Within TM, SrZrSb (I4/mmm) (+1.2% biaxial strain in the (001) plane) is found to have a density of states within about 0.2 eV of the Fermi level of 1.022 states/eV per atom, an energy relative to the unstrained cell of 2.583 meV/atom and a mean in-plane stress, positive in tension of 1.177 GPa.
trigonal C₅Si₂TaTi₂ (#156) was studied in PBEsol, where its density of states within about 0.2 eV of the Fermi level equals 0.369 states/eV per atom, its shear modulus (Hill average) equals 71.73 GPa, its Young's modulus (Hill average) equals 191.2 GPa, its elastic constant C11 equals 330.4 GPa, its elastic constant C12 equals 123.7 GPa and its elastic constant C13 equals 127.2 GPa.
trigonal In₂MgSrZn₂ (#164) was studied in r²SCAN+SOC, where its density of states within about 0.2 eV of the Fermi level equals 0.351 states/eV per atom.
Within LDA, fct iron platinum is found to have a density of states within about 0.2 eV of the Fermi level of 0.730 states/eV per atom, a mean Fermi velocity of 4.595 10⁵ m/s, a spin polarisation near the Fermi level of -14.91 % and a largest spin moment on one atom of 2.666 μB. Experiment gives FePt (P4/mmm) an ordered moment of 2.8 μB (for Fe, by neutron diffraction, on a bulk sample).